DFT results

formula  symmetry  method  remark  result  observed
TbAlSn2O7  P21/c  HSE06  4f levels left out  calculated band gap 4.00 eV  -
AcHf2N3  P-3m1  r²SCAN  -  density 12.37 g/cm³; energy above competing phases 28 meV/atom; cohesive energy 6.79 eV/atom; states at Fermi level 0.21 per eV per atom  -
Zn2TaN3  Cmc21  G₀W₀@r²SCAN  -  calculated band gap by G0W0 3.64 eV  Zn2TaN3 (alloy, P63mc): band gap 2.4 eV (film, UV-Vis absorption)
AgV3O8  P21/m  HSE06  -  calculated band gap 2.07 eV  -